## TaWSe4 (C2/m), +3% uniaxial strain along [001]
PBE+D3(BJ) results
lattice parameter along the a axis: 25.85 angstrom
b-axis lattice constant: 3.332 angstrom
lattice parameter c: 5.984 angstrom
density: 9.014 g/cm³
mean nearest-neighbor separation: 2.559 angstrom
minimum first-shell distance around Ta: 2.574 angstrom
measured: unstrained W0.50Ta0.50Se2 (alloy, CdCl2 type, R-3m): density = 8.999 g/cm³ (powder, X-ray density)

## Mo3ReS8 (Imm2), -1% biaxial strain in the (001) plane
PBE+D3(BJ) results
lattice parameter along the a axis: 3.102 angstrom
b-axis lattice constant: 23.86 angstrom
lattice parameter c: 5.469 angstrom
density: 5.994 g/cm³
mean nearest-neighbor separation: 2.388 angstrom
minimum first-shell distance around Re: 2.373 angstrom

## L12 LuGa₃
PBE results
lattice parameter along the a axis: 4.215 angstrom
density: 8.521 g/cm³
mean nearest-neighbor separation: 2.980 angstrom
minimum first-shell distance around Ga: 2.980 angstrom
longest Ga bond length in the first coordination shell: 2.980 angstrom
measured: a = 4.19 Å (cubic AuCu3-type, powder X-ray diffraction)

## Sn₃GeSi₂N₈ (Pm, No. 6), +2% isotropic strain within the (001) plane
PBE results
lattice parameter along the a axis: 8.501 angstrom
b-axis lattice constant: 3.271 angstrom
lattice parameter c: 8.376 angstrom
density: 4.940 g/cm³
mean nearest-neighbor separation: 1.860 angstrom
minimum first-shell distance around Si: 1.747 angstrom

## Ga₂PAs (P3m1, No. 156), ordered, space group P3m1, 33% unlike pairs
r2SCAN results
lattice parameter along the a axis: 3.930 angstrom
lattice parameter c: 19.25 angstrom
density: 4.748 g/cm³
mean nearest-neighbor separation: 2.386 angstrom

## V12AlSn3 (Pmmm), at 10 GPa
r2SCAN results
lattice parameter along the a axis: 4.834 angstrom
b-axis lattice constant: 4.845 angstrom
lattice parameter c: 9.558 angstrom
density: 7.377 g/cm³
mean nearest-neighbor separation: 2.436 angstrom
minimum first-shell distance around V: 2.232 angstrom

## Be2Ti (Fd-3m), at 9 GPa
r2SCAN results
lattice parameter along the a axis: 6.298 angstrom
density: 3.505 g/cm³
mean nearest-neighbor separation: 2.355 angstrom
average Ti-site bond length (16 nearest neighbors): 2.640 angstrom
measured: Be2Ti (Fd-3m) at ambient pressure: density = 3.23 g/cm³; Be2Ti (MgCu2 type (C15), Fd-3m) at ambient pressure: a = 6.44 Å

## Na₆SbBi (P-6m2, No. 187), ε_[0001] = -1%, uniaxial
PBEsol results
lattice parameter along the a axis: 5.362 angstrom
lattice parameter c: 9.436 angstrom
density: 3.313 g/cm³
mean nearest-neighbor separation: 3.106 angstrom
minimum first-shell distance around Bi: 3.096 angstrom
longest Bi bond length in the first coordination shell: 3.485 angstrom